| crystal | space group | system | theory | remark | result | lab value |
|---|---|---|---|---|---|---|
| hexagonal Ni2SnCuIn2 | No. 187 | - | r²SCAN+rVV10 | - | mean atomic volume 16.9 A^3/atom | - |
| orthorhombic Cd2ZnSSe2 | No. 36 | uniaxially strained by +1.2% along [100] | mBJ | - | electron effective mass 0.20 m_0 | - |
| tetragonal Ba3GeS4 | No. 123 | - | DFT (LDA) | - | reciprocal of the direction-averaged inverse hole effective mass 0.399 m_0 | - |
| Fe3Cu | Pm-3m | - | DFT-PBEsol | without LO-TO splitting | highest Γ-point phonon frequency 315 cm⁻¹ | - |
| C8H8OS2 | P-1 | - | DFT (LDA) | doubtful: the cell may not be fully relaxed | electron effective mass 4.64 m_0 | - |
| monoclinic KAgHgS2 | No. 12 | -1.5% equibiaxial strain in (010) | DFT-r2SCAN | - | elastic strain energy 1.509 meV per atom; average in-plane stress (σ_xx + σ_yy)/2 (tensile > 0) -0.570 GPa | - |
| Au3Ni5 | I-4m2 | no spin | DFT-r2SCAN | - | calculated bandgap energy 0.00 eV | - |
| tetragonal Y2SiWO8 | No. 82 | - | DFT-HSE06 | - | density 6.187 g/cm³; average nearest-neighbor distance ⟨d_NN⟩ 1.822 Å; lattice parameter a 5.035 Å; c-axis lattice parameter 10.96 Å; mean distance between the tungsten site and the 4 closest atoms 1.790 Å | - |
| tetragonal MgBeZn2Se4 | No. 121 | - | DFT-PBEsol | without LO-TO splitting | highest Γ-point phonon frequency 481 cm⁻¹ | - |
| hexagonal FeMg6Ge2 | No. 189 | - | AM05 | - | density of states within about 0.2 eV of the Fermi energy 0.459 states/eV per atom; spin polarisation near the Fermi level -17.79 %; maximum site-projected spin moment 1.936 μB | - |
| trigonal V2CrS4Se2 | No. 156 | +1.5% equibiaxial strain in (0001) | PBEsol+DMFT | - | largest screened d-shell local moment in the paramagnetic phase 0.513 μB; largest instantaneous d-shell magnetic moment 2.052 μB; ratio of the quasiparticle effective mass to the band mass 1.532 | - |
| ZrRu2N | P4/nmm | on the lattice of ZrNb2N | DFT-PBEsol | - | average nearest-neighbor distance ⟨d_NN⟩ 2.367 Å; mean radius of the first coordination shell around the ruthenium site 2.648 Å | - |
| tetragonal MgTe | No. 136 | - | DFT-r2SCAN | - | calculated bandgap energy 3.08 eV | MgTe (phase not stated): band gap = 3.49 eV |
| tetragonal Fe3Pt12Al | No. 123 | - | HISS | not the ground state | density of states within about 0.4 eV of the Fermi energy 0.252 states/eV per atom; spin polarisation near the Fermi level -19.17 %; maximum site-projected spin moment 3.899 μB | - |
| famatinite-type In3GaAs4 | - | - | CAM-B3LYP | - | calculated bandgap energy 2.56 eV | In0.75Ga0.25As (alloy, F-43m): band gap = 0.57 eV (12 K, band-to-band photoluminescence peak) |
| tetragonal MgMnSn | No. 129 | spin-restricted | DFT-PBEsol | - | mean atomic volume 18.1 A^3/atom | - |
| La2CoAg | P21/m | +1.5% uniaxial strain along [010] | DFT-r2SCAN | - | density of states within about 0.2 eV of the Fermi energy 0.691 states/eV per atom | - |
| orthorhombic Al3In3P2N3Sb | No. 25 | - | MS2 | doubtful: it includes the strain energy of another functional's geometry | E_form -0.24 eV atom⁻¹ | - |
| FeF3 | Pm-3m | spins up-up-down-down | DFT-PBEsol | - | average nearest-neighbor distance ⟨d_NN⟩ 1.925 Å | - |
| monoclinic Ag4AlGa3S8 | No. 5 | - | DFT-PBEsol | - | reciprocal of the direction-averaged inverse hole effective mass 0.428 m_0 | - |
| Ta3Ni | Pm-3n | on the lattice of Ta3Pd | PBEsol+DMFT | - | largest screened d-shell local moment in the paramagnetic phase 0.052 μB; largest instantaneous d-shell magnetic moment 1.093 μB; ratio of the quasiparticle effective mass to the band mass 1.082 | - |
| trigonal InSbSSe2 | No. 156 | uniaxially strained by +1% along [11-20] | M05-2X | - | strong-absorption edge at α = 10 × 10⁴ cm⁻¹ 3.638 eV; reflectance at 589 nm 27.19 %; optical constant n at 589 nm 3.179; k (589 nm) 0.000; optical constant n at 193 nm 2.309; k (193 nm) 3.431 | - |
| ZrPtAl | P-62m | -1% uniaxial strain along [1-100] | DFT-r2SCAN | doubtful: the average over energy may be far from the value at the Fermi level itself, and can even change the other way | density of states within about 0.2 eV of the Fermi energy 0.635 states/eV per atom | - |
| cubic Zn2Pd6B | No. 225 | - | DFT-PBEsol | - | density 10.45 g/cm³; average nearest-neighbor distance ⟨d_NN⟩ 2.202 Å; lattice parameter a 7.915 Å; mean distance between the zinc site and the 12 closest atoms 2.799 Å | - |